Compound & Symmetry & Case & Functional & Result & experiment \\
\hline
Mo8U & R-3 & - & DFT-PBE & volume 16.1 Å³/atom & - \\
HgOSSr & P63mc & - & DFT-HSE06 & calculated least direct gap 1.85 eV; calculated band gap with spin-orbit coupling 1.84 eV; density 6.36 g/cm³; energy above competing phases 265 meV/atom & - \\
GePtTh & P-62m & - & DFT-r2SCAN & density 12.79 g/cm³; energy above competing phases 202 meV/atom; cohesive energy 6.17 eV/atom; states at Fermi level 0.41 per eV per atom & - \\
YHO & Pnma & - & DFT-r2SCAN & density 4.69 g/cm³; energy above competing phases -29 meV/atom; cohesive energy 5.60 eV/atom & - \\
K2P4S11 & P1 & - & r²SCAN+rVV10 & volume 23.8 Å³/atom & - \\
AlB2Ir4RhY2 & P4/mbm & - & DFT-r2SCAN & energy of formation -0.89 eV/atom & - \\
GdPtSi2 & Immm & - & DFT-r2SCAN & density 9.31 g/cm³; energy above competing phases 17 meV/atom; cohesive energy 5.78 eV/atom; states at Fermi level 0.23 per eV per atom & - \\
Ag2AuI3 & Cmc21 & - & r²SCAN+rVV10 & energy of formation -0.16 eV/atom & - \\
BeO5Sm2Sr & I4/mcm & - & the Hubbard-I limit (on PBEsol, with multiplets scaled to measurement) & f ion's valence in the Hubbard-I limit 3; energy to bring an electron from the filled bands into the f shell, in the Hubbard-I limit 4.1 eV & - \\
BiGeNi3S2 & R-3m & - & DFT-r2SCAN & energy of formation -0.27 eV/atom & - \\
Cl8CrTl5 & Cmmm & - & r²SCAN+U+rVV10 & energy of formation -1.18 eV/atom & - \\
cubic cesium strontium chloride & Pm-3m & - & r²SCAN+rVV10 & density 3.05 g/cm³; energy above competing phases 36 meV/atom; cohesive energy 4.01 eV/atom & - \\
Fe3O4 & Imma & - & r²SCAN+U+rVV10 & density 5.15 g/cm³; energy above competing phases -19 meV/atom & Fe3O4 (Fd-3m): density = 5.1 g/cm³ (298 K) \\
Cs5Pb10Pd2 & Amm2 & spin polarisation off & r²SCAN+rVV10 & volume 38.9 Å³/atom & - \\
BeF6Pd & P-1 & - & DFT-HSE06 & calculated least direct gap 3.51 eV & - \\
H5Ti4 & I41/amd & - & DFT-r2SCAN & energy of formation -0.45 eV/atom & - \\
platinum(II) bromide & Pnnm & - & r²SCAN+rVV10 & density 7.47 g/cm³; energy above competing phases 61 meV/atom; cohesive energy 3.26 eV/atom & PtBr2 (phase not stated): density = 6.65 g/cm³ (298 K), cohesive energy = 2.96 eV per atom (heats of formation) \\
Ni5O12Sr2 & P-1 & spin polarisation off & r²SCAN+rVV10 & volume 12.0 Å³/atom & - \\
LiMg3Mn2Te6 & P1 & - & DFT-r2SCAN & net moment 0.75 μB/atom & - \\
RbReN3Cl5 & Immm & - & r²SCAN+rVV10 & density 3.13 g/cm³; energy above competing phases 32 meV/atom; cohesive energy 3.94 eV/atom & - \\
NbRe & Fd-3m & - & DFT-r2SCAN & density 14.42 g/cm³; energy above competing phases -46 meV/atom; cohesive energy 7.21 eV/atom; states at Fermi level 0.52 per eV per atom & Nb0.5Re0.5 (alloy, σ, P42/mnm): density = 14.4 g/cm³ \\
NaLiAg2I4 & P2/m & - & DFT-r2SCAN & density 5.31 g/cm³; energy above competing phases 34 meV/atom; cohesive energy 2.52 eV/atom & - \\
Ca2Ni5Zn5 & Cmmm & - & DFT-r2SCAN & density 6.49 g/cm³; energy above competing phases 8 meV/atom; cohesive energy 3.16 eV/atom; states at Fermi level 0.45 per eV per atom & - \\
F6LiRb2Tl & Fm-3m & - & DFT-r2SCAN & volume 15.3 Å³/atom & - \\
diphosphorus triselenide & I213 & - & DFT-r2SCAN & energy of formation 0.00 eV/atom & - \\
ZrGa2-type Al2Ti & - & - & DFT-r2SCAN & net moment 0.00 μB/atom & - \\
Br9Cu3K5 & Cm & - & r²SCAN+rVV10 & energy of formation -1.28 eV/atom & - \\
SbICl2 & P-1 & - & r²SCAN+rVV10 & energy of formation -0.82 eV/atom & - \\
KLaP2Se6 & P21 & - & r²SCAN+rVV10 & volume 27.2 Å³/atom & - \\
thorium nitride chloride & P4/nmm & - & DFT-HSE06 & volume 19.4 Å³/atom & - \\
gallium germanium telluride & P-3m1 & - & DFT-HSE06 & calculated band gap 0.97 eV & - \\
AgF3Fe & Cmcm & - & r²SCAN+U & net moment 0.00 μB/atom & - \\